First-principles data

rev-vdW-DF2 predicts that MnI3 [P6_3/mcm] has a volume of 33.5 Å³ per atom.
r2SCAN gives L12 Mn3Ge [Pm-3m] a volume of 13.5 Å³ per atom.
WC gives MgCdC2N4 [R-3m] a volume of 12.1 Å³ per atom.
PET-OMat-S (machine-learned potential) gives Pd2Pt13 [P-1] a volume of 15.6 Å³ per atom.
r2SCAN gives Nb6Mo [C2/m] a volume of 17.6 Å³ per atom.
r2SCAN gives Ca6Mg2CN [P4/mmm] a volume of 26.3 Å³ per atom.
r²SCAN+D3(BJ) predicts that C4H12Ag2N4O8Pt [P2_1/c] (pressure: 2 GPa) has a volume of 9.2 Å³ per atom. When C4H12Ag2N4O8Pt (P21/c) at ambient pressure is measured, the volume is 10.39 Å³/atom (120 K, diffraction).
r2SCAN predicts that ScCrFe2C [P4/mmm] (remark: doubtful) has a volume of 12.4 Å³ per atom.
SevenNet-0 (machine-learned potential) gives Na2MgCuF6 [R3] a volume of 12.4 Å³ per atom.
r2SCAN gives In3BN4 [Imm2] a volume of 13.4 Å³ per atom.
vdW-DF predicts that LiZrPdIn [P4/nmm] has a volume of 19.9 Å³ per atom.
PET-OMat-S (machine-learned potential) gives Ag3NbS2Se2 [Cmm2] a volume of 29.1 Å³ per atom.
PET-MAD-S 1.6 (machine-learned potential) gives Ir7Sn [Fm-3m] a volume of 14.7 Å³ per atom.
PET-OMAD-S (machine-learned potential) gives In2GaAlP4 [R3m] (+1.6% biaxial strain in the (0001) plane) a volume of 23.3 Å³ per atom.
rVV10 predicts that NbSSe [R3m] has a volume of 21.5 Å³ per atom.
LDA predicts that Hf5CoZn4 [P4/mmm] has a volume of 16.3 Å³ per atom.
PBEsol gives ZnPb3S4 [R-3m] a volume of 23.0 Å³ per atom.
HSE06 gives SbRhF6 [R-3] a volume of 16.3 Å³ per atom.
SevenNet-0 (machine-learned potential) gives Al4Zr2C5 [R-3m] (uniaxial strain ∥ [1-100]: +1%) a volume of 12.2 Å³ per atom. In the lab, unstrained Al4Zr2C5 (R3m) shows a volume of 11.86 Å³/atom (diffraction).
PBEsol predicts that TaCo3 [I4/mmm] has a volume of 11.6 Å³ per atom. In the lab, TaCo3 (Pm-3m) shows a volume of 12.36 Å³/atom (diffraction).
r2SCAN predicts that B6NP5 [Pmm2] (+3% biaxial strain in the (001) plane) has a volume of 11.2 Å³ per atom.
r²SCAN+D3(BJ) predicts that C10H8BI2N2 [P-1] has a volume of 12.8 Å³ per atom.
PET-MAD-S 1.6+D3(BJ) (machine-learned potential) gives NO2 [P-1] (pressure: 6 GPa) a volume of 10.2 Å³ per atom. Measurements on NO2 (P21/c) at ambient pressure find a volume of 13.54 Å³/atom (228 K, diffraction).
PBEsol gives Mg4La4Al3CdIn4 [P-43m] a volume of 24.6 Å³ per atom.